Calculated properties

Task: estimate the PBEsol result for CoPd5 (1 0 0) (space group Cmmm) (5.7 Å thick).
Answer: mean distance to the nearest neighbour 2.617 Å, distance between the film's outermost nuclei 3.906 Å and shortest distance between two atoms 2.551 Å

Q: What does r2SCAN give for WO3 (space group P4/nmm)?
A: The volume is 14.0 Å³ per atom.
Experimentally, it has a volume of 13.83 Å³/atom (diffraction).

Task: estimate the r2SCAN result for the (001) surface of NaRhF6 (space group Fm-3m) (12.5 Å film) (remark: doubtful: the run may have ended in a false, metastable or unconverged electronic or spin state).
Answer: work function 7.95 eV

Task: estimate the r2SCAN result for Pt5Pd4 (0 1 0) (space group Immm) (8.3 Å thick).
Answer: density of states within about 0.2 eV of the Fermi level 2.032 states/eV per atom

Task: estimate the r2SCAN result for a neutral Cu antisite on the Al site (Cu_Al) (next to 8 Al, 1 Mo and 3 Ta) in TaMoCuAl8 (space group Cm) (supercell size: 33 atoms).
Answer: mean outward shift of the defect site's first shell of neighbours -0.038 Å and largest shift of a host atom 0.106 Å

Q: What does PET-MAD-S 1.6 (machine-learned potential) give for a neutral W vacancy (V_W) in WMo3 (space group Pm-3n) (tungsten-rich, 32 atoms/cell)?
A: The formation energy is 2.67 eV.

Task: estimate the PBEsol+DMFT result for a neutral Ni vacancy (V_Ni) (6-fold site) in PtNi5Se8 (space group I-4m2) (supercell size: 28 atoms).
Answer: largest lasting moment of a d shell in the paramagnet 0.135 μB and largest instantaneous moment of a d shell 1.093 μB

Task: estimate the HSE06 result for hafnium monoboride (0 0 1) (space group Cmcm) (11.2 Å thick).
Answer: work function 3.22 eV

Task: estimate the HSE06+D3(BJ) result for a neutral Te vacancy (site 2 of 4) in HfZr2NbTe8 (space group P-1) (24-atom cell).
Answer: density of states within about 0.4 eV of the Fermi level 0.226 states/eV per atom

Q: What does HSE03 give for the (010) surface of SrAu2SnS4 (space group I222) (19.0 Å film)?
A: The calculated smallest direct gap is 1.858 eV.

Q: What does OFR2 give for substitutional Au on the Pt site (Au_Pt) (9-fold site) in HfPtAl (space group P-62c) (1 out of 12)?
A: The density of states within about 0.4 eV of the Fermi level is 0.371 states/eV per atom.

Task: estimate the PBEsol result for a neutral Zr vacancy (V_Zr) in ZrPd2 (space group I4/mmm) (supercell size: 27 atoms).
Answer: mean outward shift of the defect site's first shell of neighbours 0.016 Å and largest shift of a host atom 0.442 Å

Q: What does PBEsol give for CrMn2Si (space group P4/mmm)?
A: The lattice constant a is 2.784 Å and the lattice constant c is 5.486 Å.

Q: What does LDA give for a neutral As-on-Al antisite (next to 1 As and 3 P) in Ga4Al3P3As4 (space group Cm) (28-atom cell, from the pure elements) (remark: doubtful: it includes the strain energy of another functional's geometry)?
A: The formation energy is 2.50 eV.

Q: What does PBEsol+SOC give for Cs2NpBr6 (1 1 1) (space group Fm-3m) (12.7 Å thick)?
A: The electron affinity is 4.52 eV.

Task: estimate the HSE06 result for substitutional Mn on the Sn site (Mn_Sn) in scrutinyite-type stannic oxide (25% Mn substitution).
Answer: lattice constant a 4.619 Å, lattice constant b 5.626 Å, lattice constant c 5.115 Å, mean distance from the doped site to its 6 nearest neighbours 1.914 Å and change in volume per atom -6.109 %

Task: estimate the r2SCAN result for the (010) surface of Ca2Zn3In (space group Cm) (6.8 Å film).
Answer: mean distance to the nearest neighbour 2.778 Å, distance between the film's outermost nuclei 5.147 Å and shortest distance between two atoms 2.544 Å

Q: What does GAM give for a neutral Te antisite on the S site (Te_S) (site 3 of 3) in Mo3ReS6Te2 (space group Pmm2) (supercell size: 24 atoms)?
A: The density of states within about 0.4 eV of the Fermi level is 0.263 states/eV per atom.

Q: What does PBEsol give for HgTl4S2 (1 0 0) (space group P-1) (7.8 Å thick)?
A: The electron affinity is 3.62 eV.

Q: What does r2SCAN give for Ti2ZnN (0 0 1) (space group Cmcm) (6.2 Å thick)?
A: The surface energy is 1.80 J/m².

Task: estimate the mBEEF result for Ni4Si (1 1 0) (space group I4/m) (15.3 Å thick).
Answer: work function 4.44 eV

Task: estimate the HSE06 result for substitutional Pb on the Ga site (Pb_Ga) (site 2 of 2) in BaGa4O7 (space group Pmn21) (1 out of 16).
Answer: calculated gap between filled and empty levels 1.642 eV, net spin moment of the cell 1 μB and largest spin moment on one atom 0.312 μB

Task: estimate the r2SCAN+D3(BJ)-ATM result for CaSc4Pd5 (1 1 0) (space group P4/mmm) (4.7 Å thick).
Answer: work function 3.24 eV

Task: estimate the PBEsol result for Rb2HgGeSe4 (1 0 0) (space group I-4) (7.7 Å thick).
Answer: electron affinity 3.80 eV